compound	symmetry	case	experiment	theory	remark	computed band gap [eV]
Hg$_{3}$BeSe$_{2}$Te$_{2}$	Cmm2, No. 35	-	-	HSE06	-	0.78
AgAlSe2	P3m1	+0.5% uniaxial strain along [1-100]	unstrained AgAlSe2 (chalcopyrite, I-42d): band gap 2.55 eV	DD-RSH-CAM	-	1.91
Ta2AuZn	P4/mmm	-	-	LDA	-	0.00
Ga2Te2S3	C2/m	-	-	rVV10	-	0.40
perovskite RuYO$_{3}$	-	-	band gap 0.07 eV (temperature dependence of resistivity)	PBEsol	-	0.00
VWS2Te2	P3m1	-	-	vdW-DF-cx+SOC	-	0.00
Zn$_{3}$CaSr$_{2}$	P4/mmm, No. 123	-	-	LDA	-	0.00
Ag$_{2}$SiSe$_{3}$	Cmc2$_{1}$, No. 36	-	-	vdW-DF3-opt2	-	0.32
BiInAg$_{2}$Cl$_{6}$	R3, No. 146	fixed Na$_{2}$InBiCl$_{6}$ cell	-	HSE06	-	3.74
Fe4Al3Ge	P4/mmm	-	-	AM05	-	0.00
WOBr$_{3}$ (tungsten oxytribromide)	C2/m, No. 12	-1% strain applied along the [100] axis	-	r²SCAN+rVV10	-	0.00
ordered Rb$_{2}$Sr$_{2}$As$_{0.5}$P$_{0.5}$Bi	I4mm, No. 107	fixed Cs$_{4}$Sr$_{4}$AsPBi$_{2}$ cell	-	HSEsol	-	1.19
chalcopyrite SnMgAs$_{2}$	-	-	-	r2SCAN	-	0.98
LaIrH6	R-3m	-2.4% biaxial strain in the (11-20) plane	-	HISS	-	3.85
BaIrSiO6	P312	-1% uniaxial strain along [11-20]	-	HSE06	doubtful	0.97
ScTiAuGa	P4mm	-	-	HSE06	-	0.00
Ga$_{6}$P$_{3}$NSb$_{2}$	Cm, No. 8	-	-	r2SCAN	-	0.00
Zn$_{4}$Cu$_{6}$VTa	I4/mmm, No. 139	under 15 GPa	-	HSE06	doubtful: it relaxed to a cell whose proportions differ from the given one's by over 8%	0.00
RhZr$_{2}$Mg	P4mm, No. 99	under 6 GPa	-	PBEsol+SOC	-	0.00
Sn$_{2}$Pb$_{3}$Se$_{2}$Te$_{3}$	R3m, No. 160	-	-	HSE06	-	0.47
Pb$_{2}$Fe	Fmmm, No. 69	-	-	LDA	-	0.00
BiCuHfS4	Imma	-	-	AM05	-	0.41
Ta$_{2}$O$_{5}$ (tantala)	Cmmm, No. 65	-	Ta2O5 (phase not stated): band gap 4.2 eV (300 K)	DD-RSH-CAM	-	4.57
Al$_{2}$B$_{2}$SbAs$_{3}$	Cm, No. 8	-	-	mTASK	doubtful: the gap is so narrow that the bands may be crossed or inverted	0.12